First-principles data

Task: estimate the GAM result for a lead substitutional on gold in L12 AuCu3 [Pm-3m] (1 in 8) (remark: doubtful: it includes the strain energy of another functional's geometry).
Answer: substitution energy 0.82 eV

Q: What does PET-OMat-S (machine-learned potential) give for a ruthenium substitutional on indium (next to 4 P) in In4NP3 [Amm2] (1 in 16)?
A: The substitution energy is 0.71 eV.

Task: estimate the HISS+SOC result for a freestanding sheet of GaBNP [C2/m] (1 layer).
Answer: ionization energy 6.17 eV

Q: What does HSE06 hybrid DFT give for BaSrSi (barium strontium silicide) [F-43m]?
A: The average volume per atom is 40.1 Å³/atom.

Task: estimate the MACE-MPA-0 (machine-learned potential) result for a neutral native zinc interstitial in Cr4ZnGaS8 (chromium zinc gallium sulfide) [I-4m2] (28-atom cell, from the pure elements).
Answer: E_f 1.77 eV

Q: What does r2SCAN+D3(BJ) give for Pd3Pt3AlIn intermetallic [C2/m]?
A: The average DOS within approximately ±0.4 eV of the Fermi level is 0.693 states/eV per atom and the Pd6AlIn–Pt6AlIn mixing energy (Fm-3m endmembers as reference) is -5.835 meV atom⁻¹.

Task: estimate the DFT (PBEsol) result for an antimony substitutional on platinum in CaPtF6 (calcium platinum fluoride) [R-3] (1 in 4).
Answer: net spin magnetic moment per cell 1 Bohr magnetons and maximum spin magnetic moment on a single atom 0.225 Bohr magnetons

Q: What does rev-vdW-DF2 give for TiSnTaS6 (titanium tin tantalum sulfide) [Cm] (remark: doubtful: it includes the strain energy of another functional's geometry)?
A: The heat of formation is -1.01 eV atom⁻¹.

Task: estimate the r2SCAN-L result for a neutral vacancy on the hafnium sublattice (14-fold site) in Hf6FeSe2 (hafnium iron selenide) [P31m] (27-atom cell, from the pure elements) (remark: doubtful: it includes the strain energy of another functional's geometry).
Answer: E_f 2.07 eV

Q: What does PET-MAD-S 1.6 (machine-learned potential) give for the (10-10) facet of Ba2Pd6GaAs (barium palladium gallium arsenide) [R-3m] (7.6 Å film)?
A: The E_surf is 1.00 J/m².

Task: estimate the HSEsol result for the (11-20) surface of Mg4Ag3Sn [R-3m] (4.7 Å film).
Answer: computed bandgap energy 0.00 eV

Q: What does r2SCAN meta-GGA give for a neutral vacancy on the gallium sublattice (site 3 of 4) in Ga6N5P [R3] (24-atom cell)?
A: The average outward displacement of the defect's nearest neighbors is -0.678 Å and the max. displacement of host atoms is 1.943 Å.

Task: estimate the r2SCAN meta-GGA result for the (100) facet of CaCuPtGe2 (calcium copper platinum germanide) [I-4m2] (8.4 Å film).
Answer: mean nearest-neighbour distance 2.544 Å, distance between the top and bottom atomic planes of the slab 7.079 Å and shortest interatomic distance 2.405 Å

Task: estimate the HSE06 hybrid DFT result for the (10-10) facet of Ca2PdAl3 intermetallic [P63/mmc] (14.5 Å film) (remark: doubtful: it includes the strain energy of another functional's geometry).
Answer: E_surf 0.84 J/m²

Task: estimate the HSE06 hybrid DFT result for Cs2SnCl6 (cesium tin chloride) [P-3m1].
Answer: computed Eg^dir 4.162 eV
In the lab, Cs2SnCl6 (Fm-3m) shows an optical gap of 4.89 eV (powder, diffuse reflectance).

Q: What does MS-B86bl give for SrZn2Al5 intermetallic [Immm] (remark: doubtful: it includes the strain energy of another functional's geometry)?
A: The heat of formation is -0.13 eV atom⁻¹.